alpha-tellurium(IV) oxide, wavelength: 589 by HSE06 with independent particles → α at 589 nm based on the HSE06 electronic structure 0 per μm, HSE06 high-frequency dielectric constant in the independent-particle approximation 4.59, Abbe value based on the HSE06 electronic structure 21.2; vs experiment: electronic permittivity = 5.38 (alpha, tetragonal paratellurite, single crystal, along c, 300 K, FT-IR reflectance)
Ba4H6O [P63mc], wavelength: 589 by HSE06 with independent particles → α at 589 nm based on the HSE06 electronic structure 0 per μm, HSE06 high-frequency dielectric constant in the independent-particle approximation 3.45, Abbe value based on the HSE06 electronic structure 18.7